Simulation summary

r²SCAN+rVV10 run on dhcp Pd (space group P63/mmc, #194), (0001) face, 11.3 Å film finished: density of states within about 0.2 eV of the Fermi level = 2.056 states/eV per atom
hybrid DFT (HSE06) run on LaCuOSe (space group P4/nmm) finished: calculated smallest direct gap = 2.768 eV; vs measured: band gap 2.8 eV (direct)
DFT (PBE) run on Al2NiRu, (110)-oriented slab, about 10 Å thick, with Si for the outermost Al finished: density of states within about 0.2 eV of the Fermi level = 0.294 states/eV per atom
DFT (r2SCAN) run on rock-salt CNb (space group Fm-3m, #225), (001) face, 9.0 Å film finished: density of states within about 0.2 eV of the Fermi level = 0.376 states/eV per atom
DFT (PBE) run on zinc-blende CdSe (space group F-43m, #216), copper substituting for cadmium, 1 in 16 finished: largest spin moment on one atom = 0.244 μB
DFT (r2SCAN) run on ordered AlSb0.25As0.75 (space group P-43m, #215) finished: Vickers hardness (empirical estimate) = 6.232 GPa, longitudinal speed of sound in a polycrystal = 5.689 km/s, transverse speed of sound in a polycrystal = 3.270 km/s, elastic Debye temperature = 372.6 K
DFT (PBEsol) run on BaO6Ta2 (space group Pbam, #55), (100) face, 12.2 Å film finished: electron affinity = 3.21 eV
PBE+D3(BJ) run on MoS5TeW2 (space group Cm, #8), ultrathin sheet, 1 layer (remark: doubtful) finished: electron effective mass = 0.48 electron masses
optB86b-vdW run on MoSeTe (space group P63mc, #186) finished: hole mass (harmonic mean over directions) = 1.088 m_e
WC run on Li2MnN2 (space group P-3m1), C substituting for N, 12.5% C finished: net spin moment of the cell = 11 μB, largest spin moment on one atom = 2.708 μB
SevenNet-0 (machine-learned potential) run on Al2GaO6Sc (space group R3, #146) finished: formation energy = -2.78 eV per atom
DFT (PBEsol) run on TaW (space group P2/m, #10), (010) face, 6.8 Å film finished: density of states within about 0.2 eV of the Fermi level = 0.927 states/eV per atom
DFT (r2SCAN) run on B3 AlSb, (110) face, 13.1 Å film finished: surface energy = 0.66 J/m²
DFT (r2SCAN) run on Sc2Ni2Sn (space group P4/mbm) finished: density of states within about 0.2 eV of the Fermi level = 0.645 states/eV per atom
DFT (PBEsol) run on ordered Ge0.5Si0.5O2 (space group P21, #4), (001) face, 21.1 Å film finished: ionization energy = 8.07 eV
DFT (LDA) run on Si2Sn (space group Imma, #74) (remark: doubtful: it includes the strain energy of another functional's geometry) finished: formation energy = 0.12 eV per atom
WC run on In, (001)-oriented slab, about 13 Å thick, with Al for the outermost In (remark: doubtful) finished: density of states within about 0.2 eV of the Fermi level = 0.470 states/eV per atom
DFT (LDA) run on HfN (space group P63/mmc) finished: volume = 11.2 Å³ per atom; vs measured: HfN (Fm-3m): volume 11.53 Å³/atom (diffraction)
DFT (r2SCAN) run on L10 AuCu (space group P4/mmm, #123), (110) face, 10.3 Å film finished: work function = 4.82 eV
r²SCAN+SOC run on ordered Sc0.25In0.5Al0.25N (space group Cm, #8), (010) face, 5.1 Å film (remark: doubtful: it includes the strain energy of another functional's geometry) finished: surface energy = 1.69 J/m²
PBE+D3(BJ) run on PtSe4Sn (space group C2/c, #15), ultrathin sheet, 1 layer finished: electron affinity = 4.47 eV
DFT (PBEsol) run on KRbAgAlF6 (space group F-43m), neutral Ag vacancy, 40-atom cell finished: mean outward shift of the defect site's first shell of neighbours = 0.042 Å, largest shift of a host atom = 0.348 Å
DFT (PBE) run on delafossite LaCuO2 (space group R-3m), (11-20) surface, 9.6 Å film finished: surface energy = 0.70 J/m²
DFT (PBEsol) run on AlAs6GaIn4 (space group Cm, #8), (010) face, 18.9 Å film finished: calculated band gap = 0.52 eV